Compound	Symmetry	System	Method	Remark	Top optical phonon [cm⁻¹]	observed
RuAl₂	I4/mmm	+1% biaxial strain in the (001) plane, other dimensions held	MACE-MPA-0 (machine-learned potential)	without LO-TO splitting	406	-
YSc₂Al₂N₅	R3m	-	PET-OMat-S (machine-learned potential)	without LO-TO splitting	690	-
ordered AlSe₀.₅S₀.₅	R3m	-	PBE+D3(BJ)	without LO-TO splitting	478	-
Sc₂AlN₃	P3̄m1	+0.8% uniaxial strain along [0001]	PBEsol	without LO-TO splitting	694	-
ZnHfO₃	R3c	-	SevenNet-l3i5 (machine-learned potential)	without LO-TO splitting	727	-
GeSSe	-	two-dimensional structure	PBEsol	without LO-TO splitting	359	-
Ge3Si	P3m1	+1.5% biaxial strain in the (0001) plane	PBEsol	without LO-TO splitting	386	-
In₅N₂P₂As	I4̄m2	-	PET-OMAD-S (machine-learned potential)	without LO-TO splitting	437	-
ordered Hf₀.₄Zr₀.₆S₂	C2/m	-	SevenNet-l3i5 (machine-learned potential)	without LO-TO splitting	357	-
hexagonal close-packed Li	-	+3.6% biaxial strain in the (11-20) plane	MEAM (force field)	without LO-TO splitting	230	-
ordered Ga₁.₅Al₀.₅NP	Cmm2	+3.6% biaxial strain in the (001) plane, other dimensions held	PBEsol	without LO-TO splitting	482	-
LiBaBi	P6̄2m	+2% uniaxial strain along [0001]	PBE+D3	without LO-TO splitting	252	-
TlIn3P4	P3m1	-	SevenNet-0 (machine-learned potential)	without LO-TO splitting	322	-
2H-SiC	P6₃mc	-1.2% biaxial strain in the (10-10) plane	AM05	without LO-TO splitting	858	unstrained SiC (3-layer polytype, F-43m): highest zone-centre phonon = 795 cm⁻¹ (Raman)
Ag3AsO4	P-43n	-	MACE-MPA-0 (machine-learned potential)	without LO-TO splitting	701	-
ordered In₀.₅Al₀.₅As₀.₅Sb₀.₅	P3m1	-	MACE-MPA-0 (machine-learned potential)	without LO-TO splitting	326	-
ordered PbZnSe₀.₅Te₁.₅	R3m	-	PET-OMAD-S (machine-learned potential)	without LO-TO splitting	191	-
ZnSnN₂	R3̄m	-	PBE+D3(BJ)	without LO-TO splitting	540	-
trigonal Te	-	+3.6% uniaxial strain along [0001]	r2SCAN	without LO-TO splitting	135	unstrained Te (crystalline tellurium, P3121): highest zone-centre phonon = 142 cm⁻¹ (Raman scattering)
TaP	P6̄m2	on the lattice of MoP	MACE-MPA-0 (machine-learned potential)	without LO-TO splitting	338	unstrained TaP (I41md): highest zone-centre phonon = 411 cm⁻¹ (single crystal, Raman at room temperature)
ordered Sc₀.₅In₀.₂₅Al₀.₂₅N	Pmmm	-	PET-MAD-S 1.6 (machine-learned potential)	without LO-TO splitting	666	-
Zn2SeTe	P3m1	-	PBE	without LO-TO splitting	199	-
GeSi₂	P3̄m1	+1% biaxial strain in the (0001) plane	SevenNet-0 (machine-learned potential)	without LO-TO splitting	390	-
alpha-MnS	Fm3̄m	at 6 GPa	PBE	not the ground state; without LO-TO splitting	269	MnS (rock salt, Fm-3m) at ambient pressure: highest zone-centre phonon = 185 cm⁻¹ (infrared reflectance)
ordered Sc₀.₅Al₀.₅N	R3̄m	-	r2SCAN	without LO-TO splitting	762	-
ScInS₂Se	P2/m	-	PET-OMat-S (machine-learned potential)	without LO-TO splitting	326	-
BaCa₂PAs	P4mm	-	PET-OMat-S+D3(BJ) (machine-learned potential)	without LO-TO splitting	325	-
ordered Cd₀.₅Zn₀.₅S	R3m	-	PET-MAD-S 1.6 (machine-learned potential)	without LO-TO splitting	329	-
ordered NbAs₀.₁₂₅P₀.₈₇₅	C2	-	MACE-MPA-0 (machine-learned potential)	without LO-TO splitting	287	-
2H-MoTe2	P63/mmc	-	rev-vdW-DF2	without LO-TO splitting	285	highest zone-centre phonon = 290 cm⁻¹ (micro-Raman)
3C-GeC	-	-	PBE	without LO-TO splitting	646	-
Sc₃In₂AlN₆	P3m1	-	PET-MAD-S 1.6 (machine-learned potential)	without LO-TO splitting	732	-